First-principles data

## YScAlN3 (No. 156), uniaxially strained by -1.2% along [1-100]
LDA results
V/N: 10.9 Å3/atom

## PdNiGe2 (P21/m), -1% biaxial strain in the (001) plane
PBE results
V/N: 15.1 Å3/atom

## hexagonal MoP, uniaxially strained by -2% along [11-20]
PBE results
V/N: 14.5 Å3/atom
measured: unstrained MoP (P-6m2): volume = 14.35 Å³/atom (diffraction)

## Fe6CoPt (No. 123)
PBE results
V/N: 12.3 Å3/atom

## DyPt2Si2 (No. 129)
PBEsol results
V/N: 17.0 Å3/atom

## L12 Pt3Fe (No. 221)
CHGNet 0.3.0 (machine-learned potential) results
V/N: 14.7 Å3/atom
measured: volume = 14.42 Å³/atom (diffraction)

## ZrVSe4 (No. 7)
SevenNet-l3i5 (machine-learned potential) results
remark: doubtful: it relaxed to a cell whose proportions differ from the given one's by over 8%
V/N: 21.4 Å3/atom

## CdNi2O4 (No. 227), +1.5% equibiaxial strain in (110)
SevenNet-0 (machine-learned potential) results
V/N: 11.6 Å3/atom

## LaFe3Sn2 (No. 191), +1.6% equibiaxial strain in (0001)
WC results
V/N: 19.3 Å3/atom

## wurtzite ZnTe
PET-MAD-S 1.6 (machine-learned potential) results
V/N: 28.5 Å3/atom
measured: volume = 27.59 Å³/atom (diffraction)

## Fe3Si (Pm-3m)
PET-OMat-S (machine-learned potential) results
V/N: 11.4 Å3/atom
measured: Fe3Si (Fm-3m): volume = 11.24 Å³/atom (diffraction)

## wurtzite Si0.5Ge0.5 (No. 186), uniaxially strained by -0.75% along [1-100]
PBEsol results
V/N: 21.1 Å3/atom

## MoReS2Se2 (No. 156)
PBE+D3(BJ) results
V/N: 18.4 Å3/atom

## rock-salt LiCl (Fm-3m)
PBE results
V/N: 17.1 Å3/atom
measured: volume = 17.00 Å³/atom (diffraction)

## ordered Ge0.5Sn0.5O (No. 129)
rev-vdW-DF2 results
V/N: 16.0 Å3/atom

## Mg2AsCl (No. 160), -1.5% equibiaxial strain in (0001)
PET-OMat-S+D3(BJ) (machine-learned potential) results
V/N: 25.1 Å3/atom

## Hf2WTiO8 (No. 12)
PET-MAD-S 1.6 (machine-learned potential) results
V/N: 11.8 Å3/atom

## Y2Mn2O7 (Fd-3m)
PBEsol results
V/N: 10.9 Å3/atom
measured: volume = 11.06 Å³/atom (298 K, diffraction)

## CuInCl4 (No. 10), under 2 GPa
PBE+D3(BJ) results
V/N: 21.1 Å3/atom

## ordered MgS0.5Te0.5 (No. 160)
PET-OMAD-S (machine-learned potential) results
V/N: 27.5 Å3/atom

## ordered W0.5Mo0.5N (No. 25)
revTPSS results
V/N: 10.1 Å3/atom

## NiAl (Pmmn)
PET-OMat-S (machine-learned potential) results
V/N: 12.5 Å3/atom
measured: NiAl (Pm-3m): volume = 11.96 Å³/atom (diffraction)

## V2NiO3F3 (Pc)
PBE+U results
V/N: 11.3 Å3/atom

## Ga5AlP6 (No. 8), +3% equibiaxial strain in (001)
MACE-MPA-0 (machine-learned potential) results
V/N: 21.7 Å3/atom

## Ag2Cu3NiAl2 (No. 160), under 3 GPa
PBE results
V/N: 13.5 Å3/atom

## SrMnTiSe4 (No. 74), +3% equibiaxial strain in (001)
PET-OMat-S (machine-learned potential) results
V/N: 27.2 Å3/atom

## ordered AlAs0.25P0.75 (No. 215)
PBE results
V/N: 21.5 Å3/atom

## Li2TaNbO6 (R3), -1% uniaxial strain along [0001]
PBEsol results
V/N: 10.5 Å3/atom

## Au3Ag3Sn2 (Pmm2), at 10 GPa
PBEsol results
V/N: 17.4 Å3/atom

## Pb4S2SeTe (P2/m), -1% biaxial strain in the (001) plane
PBE results
V/N: 29.5 Å3/atom

## InGa4Al3Sb8 (No. 160), under 4 GPa
CHGNet 0.3.0 (machine-learned potential) results
V/N: 28.3 Å3/atom

## YLuO3 (No. 221)
PBE results
V/N: 14.6 Å3/atom